DFT results

- cooperite (PtS), at the r²SCAN equilibrium geometry: G₀W₀@r2SCAN calculated band-gap energy 1.4 eV [lab value: band gap 0.64 eV (tetragonal, B17, polycrystal, thermal gap, p-type)]
- EuCdGeS<sub>4</sub> (Ama2, orthorhombic): HSE06 hybrid DFT calculated band-gap energy 2.3 eV [lab value: band gap 2.5 eV (orthorhombic)]
- CuHg(SeO<sub>3</sub>)<sub>2</sub> (P2<sub>1</sub>/c, monoclinic): BLYP (remark: it relaxed far from the starting structure) calculated band-gap energy 1.0 eV
- red bronze KMo3O9 (C2/m), on the r2SCAN structure: DD-RSH-CAM with spin-orbit coupling calculated band-gap energy 1.3 eV
- double perovskite AgTlCs2Br6, structure from r2SCAN with the rVV10 vdW correction: HISS calculated band-gap energy 0.0 eV [lab value: band gap 0.95 eV]
- brownmillerite Sr<sub>2</sub>Co<sub>2</sub>O<sub>5</sub> (Ima2, orthorhombic): HSE06 hybrid DFT calculated band-gap energy 2.7 eV
- marcasite-type RuSb<sub>2</sub>, at the r²SCAN equilibrium geometry: PBEsol+DMFT at 600 K with a fixed double counting, paramagnetic calculated band-gap energy 0.0 eV [lab value: band gap 0.33 eV (electrical transport)]
- Bi<sub>2</sub>O<sub>2</sub>Se (I4/mmm, tetragonal), at the r²SCAN equilibrium geometry: B3LYP calculated band-gap energy 1.5 eV
- Ag<sub>7</sub>PbP<sub>3</sub>S<sub>12</sub> (P2<sub>1</sub>/c, monoclinic): DFT (PBE) (remark: it relaxed far from the starting structure) calculated band-gap energy 1.6 eV [lab value: Ag7PbP3S12 (monoclinic): band gap 2.09 eV]
- CsLaP<sub>4</sub>O<sub>12</sub> (P2<sub>1</sub>, monoclinic), at the r²SCAN equilibrium geometry: HSE06 hybrid DFT calculated band-gap energy 7.2 eV
- SrB<sub>4</sub>O<sub>7</sub> (Pmn2<sub>1</sub>, orthorhombic): rVV10 calculated band-gap energy 7.1 eV [lab value: optical gap 10.33 eV (orthorhombic Pmn21, optical absorption edge)]
- KCu3S2 (C2/m): HSE06+D3 calculated band-gap energy 1.7 eV [lab value: band gap 1.46 eV (powder, UV-vis absorption)]
- CsH2PO4 (P21/m): vdW-DF3-opt2 calculated band-gap energy 5.2 eV
- Th3P4-type La<sub>3</sub>Te<sub>4</sub>: vdW-DF2 calculated band-gap energy 0.0 eV
- chalcopyrite AgGaSe<sub>2</sub>: HSE06 hybrid DFT calculated band-gap energy 1.4 eV [lab value: band gap 1.83 eV]
- Bi2MnTe4 (R-3m): HSE06+D3 (remark: D3 may have made this false) calculated band-gap energy 0.8 eV [lab value: band gap 0.17 eV (single crystal, 30 K, infrared interband onset)]
- wurtzite CdSe (P6<sub>3</sub>mc, hexagonal): HSEsol calculated band-gap energy 1.5 eV [lab value: band gap 1.8 eV (0 K)]
- CsB<sub>3</sub>O<sub>5</sub> (P2<sub>1</sub>2<sub>1</sub>2<sub>1</sub>, orthorhombic), at the r²SCAN equilibrium geometry: HSE06 hybrid DFT calculated band-gap energy 7.2 eV [lab value: optical gap 7.42 eV (absorption edge)]
- Bi4Ge3O12 (I-43d), on the r2SCAN structure: r2SCANh calculated band-gap energy 4.9 eV [lab value: band gap 4.1 eV (eulytite, 298 K, approximate value)]
- Cu<sub>2</sub>CdSiS<sub>4</sub> (Pmn2<sub>1</sub>, orthorhombic): PBE0 calculated band-gap energy 3.0 eV [lab value: band gap 2.45 eV (orthorhombic)]
- laurite (RuS<sub>2</sub>), at the r²SCAN equilibrium geometry: r2SCANh calculated band-gap energy 1.5 eV [lab value: band gap 1.3 eV (indirect)]
- rock-salt RbF (Fm-3m), on the r2SCAN structure: LC-ωPBE calculated band-gap energy 13.2 eV [lab value: band gap 10.3 eV (rock salt, mostly low-temperature values)]
- SbSeI (Pnma, orthorhombic), geometry optimized at the r²SCAN+rVV10 level: PBE0 calculated band-gap energy 2.6 eV [lab value: band gap 1.61 eV (SbSI type)]
- CsIO<sub>3</sub> (R3m, rhombohedral), at the r²SCAN equilibrium geometry: PBEsol with ACBN0's U's calculated band-gap energy 3.6 eV [lab value: band gap 4.2 eV (powder)]
- Cs<sub>2</sub>PdSe<sub>8</sub> (I4<sub>1</sub>/acd, tetragonal), geometry optimized at the r²SCAN+rVV10 level: TASK calculated band-gap energy 1.8 eV
- Li2BeF4 (R-3): B3LYP calculated band-gap energy 10.2 eV
- chalcopyrite ZnGeP<sub>2</sub> (I-42d, tetragonal): HSE06 hybrid DFT calculated band-gap energy 1.9 eV [lab value: band gap 2.2 eV (chalcopyrite, 298 K)]
- CaSiN<sub>2</sub> (Pbca, orthorhombic): B3LYP calculated band-gap energy 5.1 eV [lab value: optical gap 4.5 eV (at an unstated temperature, by diffuse reflectance)]
- CaAl<sub>2</sub>Si<sub>2</sub>O<sub>7</sub>(OH)<sub>2</sub>·H<sub>2</sub>O (Cmcm, orthorhombic): PBE+D3 calculated band-gap energy 5.3 eV
- Mn<sub>2</sub>ZnAs<sub>2</sub> (P-3m1, trigonal), at the r²SCAN equilibrium geometry: r2SCAN with its own U and V calculated band-gap energy 0.9 eV
- Li<sub>3</sub>NiCoMnO<sub>6</sub> (C2, monoclinic): HSEsol calculated band-gap energy 3.4 eV
- Co<sub>3</sub>Al<sub>2</sub>Si<sub>3</sub>O<sub>12</sub> garnet: rev-vdW-DF2 calculated band-gap energy 0.9 eV